Calculated properties

sodium dimolybdate (#64)
functional: r²SCAN
calculated band gap: 3.53 eV

C6H8N10 (#14)
functional: DD-r2SCANH
calculated band gap: 5.51 eV

AlGaSb2 (#160)
functional: HSEsol
calculated band gap: 1.04 eV

MnCa2F6 (#164)
functional: HSE06
calculated band gap: 6.41 eV

SrZn2P2 (P-3m1)
functional: DD-r2SCANH with spin-orbit coupling
calculated band gap: 1.57 eV
observed: optical gap 1.7 eV (an indirect gap, at an unstated temperature, from a diffuse-reflectance Tauc plot, on a powder)